- CdSnCs$_2$I$_6$ (P4/m): PBE+D3 mean electron mass 0.36 electron masses
- Ge$_3$C (P3m1): RPBE+D3 energy of formation 0.55 eV per atom
- AgW$_3$Ta (Cm): DFT-PBE (remark: doubtful: the average over energy may be far from the value at the Fermi level itself, and can even change the other way) density of states within about 0.2 eV of the Fermi level 0.649 states/eV per atom
- AlGa$_2$Sb$_3$ (P3m1), +0.8% isotropic strain within the (0001) plane: DFT-PBE (remark: doubtful: the gap is so narrow that the bands may be crossed or inverted) theoretical smallest direct gap 0.021 eV
- CoLiCsF$_4$ (P4/mmm): DFT (r2SCAN) lattice constant a 4.032 Å, lattice constant c 6.907 Å, density 4.064 g/cm³, mean distance to the nearest neighbour 2.159 Å
- Ga$_2$SeS (P-6m2), at 2 GPa: DFT (LDA) volume 20.9 Å³ per atom
- Ni3Au3Sn2 (Pm): DFT-PBE (remark: doubtful: it includes the strain energy of another functional's geometry) energy of formation 0.01 eV per atom
- Bi$_2$Sb$_2$P$_3$I$_3$ (Cm), +1% isotropic strain within the (001) plane: PBE+D3(BJ) lattice constant a 22.01 Å, lattice constant b 3.928 Å, lattice constant c 7.129 Å, density 6.166 g/cm³, mean distance to the nearest neighbour 2.717 Å, shortest distance from Bi to its first shell of neighbours 2.645 Å
- Sc$_2$MgGeO$_6$ (P2$_1$/c): DFT-PBEsol (remark: doubtful) hole mass (harmonic mean over directions) 1.278 m_e
- CdHgSeTe (R3m): SevenNet-l3i5+D3(BJ) (machine-learned potential) volume 32.0 Å³ per atom
- HfGeO$_4$ (Cmmm), under +5.4% shear between [001] and [100]: BLYP energy relative to the unstrained cell 16.11 meV/atom, shear stress 8.197 GPa
- GaAlPSb (Pmm2): DFT (LDA) energy of formation -0.26 eV per atom
- orthorhombic NiTiSi, (100) biaxial strain, ε$_∥$ = +3%, ε$_⊥$ = 0: DFT-PBE mean distance to the nearest neighbour 2.454 Å, shortest distance from Ni to its first shell of neighbours 2.365 Å, longest distance from Ni to its first shell of neighbours 2.935 Å
- CuPtAg (P3m1): PET-OMat-S (machine-learned potential) (remark: without LO-TO splitting) top optical phonon 214 cm⁻¹
- RhRu (Cmmm): revPBE density of states within about 0.2 eV of the Fermi level 1.685 states/eV per atom, mean Fermi velocity 4.022 10⁵ m/s
- MgZnSe2 (P3m1), +1.6% biaxial strain in the (0001) plane, other dimensions held: PET-OMAD-S+D3(BJ) (machine-learned potential) (remark: without LO-TO splitting) top optical phonon 290 cm⁻¹
- L12 Pd$_3$Ni: rev-vdW-DF2 elastic Debye temperature 324.2 K
- GeSe, freestanding sheet, uniaxial strain of +2.4% parallel to the shortest primitive vector, no Poisson relaxation: WC ionization potential 4.58 eV
- PbPtMg$_2$ (P6$_3$/mmc), at 1 GPa: PET-OMat-S (machine-learned potential) volume 20.7 Å³ per atom
- YInGa2O6 (R3), +1% biaxial strain in the (10-10) plane: DFT-PBE lattice constant c 14.39 Å, density 6.003 g/cm³, mean distance to the nearest neighbour 2.063 Å, shortest distance from Ga to its first shell of neighbours 2.003 Å, longest distance from Ga to its first shell of neighbours 2.157 Å, strain normal to the (10-10) plane -0.884 %
- Pt$_2$Co$_3$Mn$_3$ (P4mm), -2% isotropic strain within the (001) plane: DFT (LDA) (remark: not the ground state) density of states within about 0.2 eV of the Fermi level 1.429 states/eV per atom, spin polarisation near the Fermi level -12.80 %, largest spin moment on one atom 3.176 μB
- Ru$_3$Mo$_3$P$_2$ (Pm): optB88-vdW (remark: doubtful: it includes the strain energy of another functional's geometry) energy of formation -0.08 eV per atom
- rock-salt YbSe (Fm-3m): DFT (r2SCAN) (remark: without LO-TO splitting) top optical phonon 148 cm⁻¹
- BiTiBaLiO$_6$ (F-43m), at 12 GPa: GLLB-SC mean electron mass 0.42 electron masses
- GaIn$_2$AlO$_6$ (P-6m2): MACE-MPA-0 (machine-learned potential) volume 11.6 Å³ per atom
- NiAs-type RhTe: DFT (r2SCAN) volume 20.0 Å³ per atom [expt.: volume 19.51 Å³/atom (diffraction)]
- AlCuNiMo (Pmmm), +0.5% isotropic strain within the (001) plane: PET-OMAD-S (machine-learned potential) volume 12.9 Å³ per atom
- AlB$_3$N$_4$ (Imm2), at 1 GPa: PBE+D3(BJ) mean electron mass 0.60 electron masses
- Ge2STe (Cm), +1% biaxial strain in the (001) plane: DFT-PBE hole mass (harmonic mean over directions) 0.310 m_e, energy relative to the unstrained cell 0.872 meV/atom, mean in-plane stress, positive in tension 0.525 GPa
- δ-H$_4$NBr: r2SCAN+rVV10 bulk modulus 25 GPa [expt.: H4NBr (solid, Pm-3m): bulk modulus 16.6 GPa (single crystal, 300 K, from single-crystal elastic constants, cubic)]
- CuO (P4$_2$/mmc), under +3% shear between [110] and [001]: MACE-MPA-0 (machine-learned potential) (remark: without LO-TO splitting) top optical phonon 459 cm⁻¹ [expt.: unstrained CuO (monoclinic (tenorite), C2/c): highest zone-centre phonon 625 cm⁻¹ (powder, 300 K, Raman spectroscopy)]
- IrNb$_3$Si$_4$ (Pm): DFT (LDA) density of states within about 0.2 eV of the Fermi level 0.549 states/eV per atom